Calculated properties

At the optB86b-vdW on r2SCAN geometries level, ZrSi₂ (Cmcm) shows a ΔE_f of -0.67 eV atom⁻¹. In the lab, ZrSi2 (Cmcm) shows a formation enthalpy of -159.4 kJ/mol (orthorhombic, 298 K). According to PBEsol on r2SCAN geometries, PtAl2 (Fm-3m) has a ΔE_f of -0.87 eV atom⁻¹. When it is measured, the formation enthalpy is -252 kJ/mol (quoted from the de Boer and Pretorius compilations). At the optB86b-vdW on r2SCAN geometries level, RhSi (Pnma) shows a ΔE_f of -0.78 eV atom⁻¹. When RhSi (P213) is measured, the formation enthalpy is -122.17 kJ/mol, or -0.63312 eV/atom.